Simulation summary

Formula; Symmetry; Case; measured; Theory; Remark; Result
Al3FeCo2Ni2; I4mm; -; -; SevenNet-l3i5 (machine-learned potential); -; elastic Debye temperature 433.2 K
Cu; Fm-3m; (110) surface, 7.5 Å film; work function = 4.7 eV (fcc, (110) face); DFT (PBE); -; work function 4.47 eV
Hf5CN4; Immm; neutral Hf-site vacancy (site 2 of 3), 30-atom cell; -; DFT (PBE); -; density of states within about 0.4 eV of the Fermi level 0.227 states/eV per atom
delta-caesium lead iodide (010); -; 4.8 Å film; -; HSE06@PBE; -; theoretical smallest direct gap 3.888 eV
rhombohedral germanium monoselenide; -; sheet, 2 layers; GeSe (Pnma): band gap = 1.26 eV (nanostructure, 4 layers, diffuse reflectance); rev-vdW-DF2; -; theoretical band gap 0.98 eV
Ge3Si3N8; R3; neutral Si-site vacancy, 28-atom cell, from the pure elements; -; SCAN; doubtful: it includes the strain energy of another functional's geometry; formation energy 9.89 eV
CoPtAgAl (110); F-43m; 6.4 Å film; -; DFT (PBEsol); doubtful; "density of states within about 0.2 eV of the Fermi level 0.965 states/eV per atom; largest spin moment on one atom 1.424 μB"
rhombohedral indium zinc sulfide; R3m; neutral S-site vacancy (next to 4 In), 28-atom cell, from the pure elements; -; SevenNet-l3i5+D3(BJ) (machine-learned potential); -; formation energy 1.64 eV